Simulation summary

C6H18Cr2N12 (space group R-3, #148) | HSE06 (remark: doubtful) | hole effective mass (harmonic mean over directions): 6.237 m_0
hexagonal delafossite YCuO2, -1.5% biaxial strain in the (0001) plane | evGW0@r2SCAN | calculated lowest direct bandgap: 4.376 eV | median energy of optical excitations: 8.883 eV
Cu3 Ni1 Ru2 W2 (space group Cm, #8) | MACE-MPA-0 (machine-learned potential) | V/N: 13.3 Å³ per atom
O6 Sc1 Y3 (space group R3, #146) | r2SCAN+D3(BJ)-ATM | conduction-band effective mass: 0.75 m_0
rhombohedral Bi2Se3 (space group R-3m) | rev-vdW-DF2 | V/N: 29.0 Å³ per atom [experiment: volume 28.38 Å³/atom (diffraction)]
IrCo2Cu2Al (space group Imm2), at 12 GPa | PBEsol | cell length a: 4.061 angstrom | cell parameter along the b axis: 4.837 angstrom | cell length c: 7.031 angstrom | mass density: 11.16 g/cc | mean nearest-neighbour distance: 2.362 angstrom | minimum first-shell distance around Al: 2.352 angstrom
Pt5Zn (space group P4/mmm) | vdW-DF-cx | elastic stiffness c33: 298.4 GPa | elastic stiffness c44: 77.77 GPa | Poisson's ratio (Voigt–Reuss–Hill average): 0.384 | longitudinal sound speed in the polycrystalline material: 4.101 km s⁻¹ | transverse acoustic velocity vT in polycrystalline form: 1.778 km s⁻¹ | Debye temperature from elastic constants: 243.4 K
Br2 Cr1 I1 (space group C2, #5), spins alternating (001) planes | LDA | calculated bandgap energy: 1.15 eV
PdAgB2F8 (space group P-3m1) | r2SCAN | V/N: 14.2 Å³ per atom
Hg1 Pb3 Se2 Te2 (space group Cmmm, #65), -1.2% biaxial strain in the (010) plane | r2SCAN | average in-plane normal stress (+ tensile, − compressive): -1.762 GPa
Cr3Al2B2 (space group Cmmm), +1% biaxial strain in the (001) plane | PBEsol (remark: not the ground state) | magnetization M: 0.37 μB/atom
C1 O2 (space group Pbcn, #60), at 4 GPa | MACE-MPA-0+D3(BJ) (machine-learned potential) | V/N: 13.0 Å³ per atom [experiment: C1 O2 (Pa-3) at ambient pressure: volume 14.82 Å³/atom (150 K, diffraction)]
Ge1 Si3 Sr2 Zn4 (space group P-4m2, #115), +2% biaxial strain in the (001) plane | rSCAN | calculated bandgap energy: 0.00 eV
S2 Ta1 (space group R-3m, #166), at 0.5 GPa | r2SCAN+D3(BJ) | V/N: 19.3 Å³ per atom [experiment: S2 Ta1 (Fmm2) at ambient pressure: volume 35.06 Å³/atom (diffraction)]
O3 Pb1 Zr1 (space group P21/m, #11), +2.4% uniaxial strain along [010], other dimensions held | HSE06 | calculated bandgap energy: 3.90 eV
K3MoO4 (space group I-43m) | PBEsol | magnetization M: 0.12 μB/atom
fluorite-type FeSi2 | RPA@PBEsol (remark: doubtful: it includes the strain energy of another functional's geometry) | E_form: -0.10 eV per atom [experiment: FeSi2 (β-lebeauite, Cmce): formation enthalpy -19.4 kcal/mol (298 K)]
Al1 B2 Fe2 (space group Cmmm, #65) | r2SCAN | electronic density of states near the Fermi level (within about 0.2 eV): 0.141 states/eV per atom | degree of spin polarisation around EF: 64.93 % | max. atomic spin moment ms: 1.603 Bohr magnetons [experiment: ordered moment 1.4 μB (orthorhombic AlFe2B2 type, for Fe, neutron powder diffraction)]
Co3Ni (space group R-3m) | LDA | electronic density of states near the Fermi level (within about 0.2 eV): 1.153 states/eV per atom | mean Fermi velocity ⟨vF⟩: 2.937 10⁵ m/s | degree of spin polarisation around EF: -67.34 % | max. atomic spin moment ms: 1.578 Bohr magnetons
Pd1 Si1 Ti1 (space group P-62m, #189) | HSEsol | calculated bandgap energy: 0.00 eV
In8 N7 Sb1 (space group P-4m2, #115) | PET-OMAD-S (machine-learned potential) | minimum optical phonon frequency ω_min at the Γ point (imaginary modes negative): 56.67 cm-1
B5 N2 P1 Sb2 (space group I-4m2, #119) | PET-OMAD-S (machine-learned potential) | V/N: 11.2 Å³ per atom
Bi2 Mn2 Ra1 (space group I4/mmm, #139) | HSE06 (remark: not the ground state) | magnetization M: 1.93 μB/atom
RhCo2Ni2Al5 (space group P4/mmm) | MACE-MPA-0 (machine-learned potential) | Hill shear modulus: 93.82 GPa | Hill-averaged Young's modulus: 240.5 GPa | elastic stiffness c11: 274.9 GPa | elastic stiffness c12: 139.7 GPa | elastic stiffness c13: 141.1 GPa | elastic stiffness c33: 258.6 GPa